DFT results

Gd3O6Sc in Cmc21 by r2SCAN (remark: the magnetic order is undecided) => net spin moment 0.00 μ_B/atom
Fe3GaGe2 in P6/mmm by r²SCAN+DMFT at 600 K with a fixed double counting, paramagnetic, with an assumed rate for phonons => DMFT resistivity at 600 K 116 μΩ cm
K2O2Pd in Immm by r2SCAN => E_form -1.20 eV per atom
γ-Fe2O6W by r²SCAN+U => largest atomic magnetic moment 3.80 μ_B, magnetic polarization J 0.00 T, energy of the lowest non-ferromagnetic order relative to the ferromagnetic state -223 meV per magnetic atom
Nb2SSe2 in P21/m by r2SCAN => net spin moment 0.00 μ_B/atom
BaGaPd2 in Pmmn by r²SCAN+rVV10 => E_form -0.72 eV per atom
PrCr2Si2C in P4/mmm by r2SCAN (remark: 4f moments left out) => largest atomic magnetic moment 1.50 μ_B, magnetic polarization J 0.00 T, magnitude of the spin polarization at the Fermi level 0.00 %, energy of the lowest non-ferromagnetic order relative to the ferromagnetic state -12 meV per magnetic atom
CaLa2Sb2 in I4/mmm by r²SCAN+rVV10 => E_form -1.10 eV per atom
Ti4TaOs in C2/m by r2SCAN => crystallographic density Dx 9.52 g/cm^3, energy above the lowest-energy combination of other phases 14 meV per atom, energy of cohesion 6.08 eV per atom, D(EF) 1.03 per eV per atom
Rb2NiF6 in Fm-3m by r2SCAN => bulk modulus 22 GPa
LaSc2S4 in Pnma by r2SCAN => Ep,mid/Ep,max of the three principal plasma energies 0.33, flat-surface absorptance averaged over the solar spectrum 74 %, light transmittance τv of a layer of thickness 10 nm under daylight illumination 81 %, Q_LSP (−ε′/ε″) at 633 nm 0.00, power reflection coefficient at 633 nm 16 %, polarised reflectance contrast ΔR at 633 nm 4 points
C4Ga4Zr in P-3m1 by r2SCAN => elastic shear modulus 117 GPa, Young's modulus 284 GPa
Fe8Si in I4/mmm by r2SCAN => E_form -0.07 eV per atom
CrNa2O4Rb in I-42m by r²SCAN+U => bulk modulus 48 GPa
ZnBe3Se4 in I-42m by HSE06 => computed energy band gap 3.54 eV
NiO5Te2 in Pnma by r²SCANh => E_form -1.17 eV per atom
LaIrCu in Imma by r2SCAN => volume 18.3 Å3/atom
Ca5MnO6 in C2/m by Boltzmann equation in r²SCAN+U => mean fractional linewidth ⟨Γ/ω⟩ at T = 300 K from the r2SCAN+U phonon Boltzmann equation 3.98 %
O6VY3 in Cmc21 by HSE06 => computed smallest valence-to-conduction band separation at the same k-point 3.08 eV, computed band gap in the presence of spin-orbit coupling 3.08 eV
zinc-blende FeN by PBEsol => crystallographic density Dx 6.38 g/cm^3, energy above the lowest-energy combination of other phases -158 meV per atom, D(EF) 0.62 per eV per atom
wurtzite AlSb in P63mc by MPB, on r²SCAN+rVV10 with the gap of HSE06 => minimum waveguide pitch (two guides, λ = 1550 nm) 1109 nm
Heusler Co2GeMn by OFR2 => E_form -0.29 eV per atom; vs experiment: formation enthalpy -127 kJ/mol (give or take 0.031, at 298 K, by direct synthesis calorimetry)
AlCa3 in P63/m by r2SCAN => bulk modulus 22 GPa
Ca3MoO6 in P21/c by HSE06, of the electrons alone, at long wavelengths => optical anisotropy Δn 0.039, index of refraction 2.016